Calculated properties

At the PBE level, Zr8CN7 [C2/m] shows a length of lattice vector a of 21.37 Å, a unit-cell edge length b of 3.259 Å, a unit-cell parameter c of 5.649 Å and a lattice angle β of the conventional cell of 95.06 degrees.
According to PBEsol, Ta_{W} in WO3 [Pmmn] (-1% biaxial strain in the (100) plane, 1/8 doping) has a length of lattice vector a of 5.284 Å, a unit-cell edge length b of 5.401 Å, a unit-cell parameter c of 3.875 Å, an average bond length at the dopant site (6 nearest neighbors) of 1.961 Å and a per-atom volume change ΔV/V_0 of 0.864 %.
At the PBEsol level, Re2C [P63/mmc] shows a length of lattice vector a of 2.839 Å and a unit-cell parameter c of 9.833 Å. When it is measured, a = 2.842, c = 9.858 Å (powder XRD).
At the PBE level, TiSiO4 [I-4m2] (-1.5% biaxial strain in the (001) plane, indexed on the ordered cell) shows a length of lattice vector a of 5.538 Å and a unit-cell parameter c of 8.127 Å.
According to rev-vdW-DF2, Ta_{Mo} in NbMoSe2Te2 [P-6m2] (substituted fraction x = 1/4) has a length of lattice vector a of 3.505 Å, a unit-cell parameter c of 13.30 Å, an average bond length at the dopant site (6 nearest neighbors) of 2.775 Å and a per-atom volume change ΔV/V_0 of 1.068 %.
At the PBE level, LuScAl2O6 [P-3m1] shows a length of lattice vector a of 3.321 Å, a unit-cell parameter c of 11.62 Å, a mass per unit volume of 5.536 g/cc, a mean nearest-neighbour distance of 1.937 Å and an average bond length from Lu to its 6 closest atoms of 2.211 Å.
According to r2SCAN, ordered Si0.5Sn0.5 [Pmma] has a length of lattice vector a of 4.182 Å, a unit-cell edge length b of 4.256 Å, a unit-cell parameter c of 6.054 Å, a mass per unit volume of 4.524 g/cc, a mean nearest-neighbour distance of 2.521 Å and a shortest distance between non-H atoms of 2.441 Å.
According to PBEsol, Nb4Co4Sn3Pb [P-43m] has a length of lattice vector a of 5.912 Å.